Crystal & Space group & System & measured & Functional & Remark & Result \\
\hline
intermetallic PdPb$_2$ & I4/mcm, tetragonal & - & - & RPBE & - & density of states within about 0.4 eV of the Fermi level 0.504 states/eV per atom \\
tetragonal zirconia & - & Cu incorporated on the Zr sublattice (Cu$_{\mathrm{Zr}}$), on 1 of 8 sublattice sites & - & RPBE & - & net spin moment of the cell 1 μB; largest spin moment on one atom 0.356 μB \\
SnGeSe$_4$ & C2/m, monoclinic & atomically thin sheet, 2L & - & PBE+D3(BJ) & doubtful: the gap is so narrow that the bands may be crossed or inverted & calculated smallest direct gap 0.299 eV \\
(11$\bar{2}$0)-oriented hexagonal gallium phosphide surface & - & 5.7 Å thick film & GaP (P63mc): band gap = 2.19 eV (nanostructure, film, 10 K, photoluminescence excitation) & PBEsol & - & calculated smallest direct gap 1.451 eV \\
strontium titanate (SrTiO$_3$) & R3m, rhombohedral & - & - & PBEsol & - & highest zone-centre vibration of the computed cell 831.2 cm⁻¹ \\
intermetallic ScAu$_2$ & I4/mmm, tetragonal & - & a = 3.508, c = 8.725 Å (MoSi2 type) & PBEsol & - & lattice constant a 3.513 Å; lattice constant c 8.724 Å; density 13.54 g/cm³; mean distance to the nearest neighbour 2.854 Å; shortest distance between two atoms 2.850 Å \\
niccolite (nickel arsenide) & - & (11$\bar{2}$0) facet, 5.4 Å thick film & - & PBEsol & - & density of states within about 0.4 eV of the Fermi level 0.643 states/eV per atom \\
BiSb$_3$Te$_6$ & - & atomically thin sheet & - & r2SCAN & - & ionization potential 5.28 eV \\